Calculated properties

- Zr<sub>5</sub>Ge<sub>3</sub> [P6<sub>3</sub>/mcm]: vdW-DF2 net magnetic moment 0.00 μB per atom
- B2 RuAl [Pm-3m]: MS2 formation energy -0.68 eV per atom [measured: formation enthalpy -109 kJ/mol (calorimetry)]
- PrAlO<sub>3</sub> [R-3c]: r2SCANh formation energy -3.59 eV per atom
- Pd(IO<sub>3</sub>)<sub>2</sub> [Pbca]: PBEsol volume 14.4 Å³ per atom [measured: volume 14.76 Å³/atom (293 K, diffraction)]